Computed values

1. Au3K2, (100)-oriented slab, about 7 Å thick: LDA theoretical band gap Eg 0.00 eV
2. copper diselenide (CuSe2) in Pa-3, #205: LDA V/N 17.9 Å³/atom [expt.: CuSe2 (Pnnm): volume 19.43 Å³/atom (diffraction)]
3. AlAu2Mg(10-10) in P63/mmc, #194, 3.8 Å film: r2SCAN+D3(BJ)-ATM density of states within about 0.2 eV of the Fermi energy 0.372 states/eV per atom
4. Sc3ThAs4 in Pm-3m, #221, Ta substituting for Th (Ta(Th)), 1 in 4: PBEsol density of states within about 0.4 eV of the Fermi energy 0.300 states/eV per atom
5. CuCo(11-20) in P-6m2, #187, 8.6 Å film: PBEsol (remark: doubtful) magnetic moment 0.81 μ_B/atom
6. MoSeTe in Cm, sheet, 1 layer: r2SCAN+rVV10 directional harmonic mean hole mass ⟨1/mh*⟩⁻¹ 0.758 m0
7. w-boron nitride: HSE06@PBE theoretical band gap Eg 6.62 eV [expt.: BN (hexagonal, P63/mmc): band gap 6.4 eV (approximate)]
8. TaTiCN(11-20) in R3m, #160, 4.6 Å film: PBEsol average nearest-neighbor distance 2.085 Å, film thickness measured between the outermost atomic centers 3.183 Å, min. internuclear distance 2.022 Å
9. Zn5CdTe6 in P1, #1, As substituting for Te (As(Te)) (site 2 of 6), 1 in 12: r2SCAN theoretical width of the largest electronic gap close to EF 1.530 eV, theoretical highest occupied to lowest unoccupied eigenvalue gap 0.000 eV
10. rock salt hafnium nitride in Fm-3m, #225, C substituting for N (C(N)), 1 in 16: r2SCAN density of states within about 0.4 eV of the Fermi energy 0.281 states/eV per atom
11. Ga5P4As in R3m: PBE V/N 21.4 Å³/atom
12. SiSn(100) in Pmm2, #25, 6.3 Å film, hydrogen-capped: PBEsol γ (relative to bulk and molecular H2) 0.259 J/m^2
13. Ti2SiGeO8 in Immm, #71: r2SCAN crystal density 4.735 g/cm³, average nearest-neighbor distance 1.842 Å, unit cell dimension a 5.688 Å, lattice parameter b 6.306 Å, lattice constant c 6.344 Å, average distance d_avg from Ge to the 6 nearest atoms 1.895 Å
14. orthorhombic magnesium germanium nitride(100), 11.0 Å film: r2SCAN+D3(BJ)-ATM E_vac − E_CBM 3.22 eV
15. Ta6CN2 in P-31m, #162, neutral antisite C on the N sublattice (C(N)), 27-atom cell, from the pure elements: MACE-MPA-0 (machine-learned potential) formation energy 0.92 eV
16. nickel (Ni), (001) face, 6.9 Å film: PBEsol average nearest-neighbor distance 2.407 Å, film thickness measured between the outermost atomic centers 5.104 Å, min. internuclear distance 2.407 Å
17. CaSrPBr(110) in P4/mmm, #123, 9.2 Å film: HSE06 E_vac − E_CBM 2.37 eV
18. CoFe7 in Im-3m, #229, Zn substituting for Fe (Zn(Fe)) (next to 8 Fe), 7.14% Zn: revPBE density of states within about 0.4 eV of the Fermi energy 0.811 states/eV per atom, DOS spin polarization near EF -2.34 %, net spin magnetic moment per cell 33.84 μ_B, maximum atom-resolved spin moment 2.412 μ_B
19. fluorite-type nickel disilicide(111), 12.4 Å film: PBEsol density of states within about 0.2 eV of the Fermi energy 0.306 states/eV per atom
20. wurtzite ZnO in P63mc, (10-10) surface, 11.2 Å film: HSE06@PBE theoretical lowest direct bandgap 2.566 eV [expt.: bulk ZnO (wurtzite, P63mc): band gap 3.37 eV]
21. tantalum tetratelluride (TaTe4) in P4/mcc, #124, (100) face, 19.9 Å film: PBEsol (remark: doubtful: it includes the strain energy of another functional's geometry) surface energy per unit area 0.18 J/m^2
22. CoMo in P4/mmm, #123: AM05 (remark: doubtful) density of states within about 0.2 eV of the Fermi energy 0.636 states/eV per atom
23. Si4C3Ge in Amm2, #38: LDA density of states within about 0.4 eV of the Fermi energy 0.106 states/eV per atom
24. marcasite-type ruthenium diantimonide in Pnnm, #58, neutral antisite Ru on the Sb sublattice (Ru(Sb)), 24-atom cell: PBEsol (remark: doubtful: the moment doesn't fit the electron count, so bands are partly filled on this k-mesh) net spin magnetic moment per cell 0.576 μ_B, maximum atom-resolved spin moment 0.318 μ_B